Calculated properties

With r2SCAN meta-GGA, we obtain for lead hafnium oxide (I4/mcm) a ΔE relative to Imma of 4.83 meV per atom.
Calculations on MgHgSeTe (P3m1) with DFT (PBE) yield a V/N of 31.9 Å^3/atom.
Calculations on stannic sulfide (Fd-3m) (+2% uniaxial strain along [110]) with r2SCAN meta-GGA yield a calculated E_g of 1.43 eV. In the lab, unstrained SnS2 (P-3m1) shows a band gap of 2.34 eV (indirect absorption edge at 5-300 K).
Calculations on Hf₂TiVO₈ (Pm) with DFT (PBE) yield a ΔE_f of -3.06 eV per atom.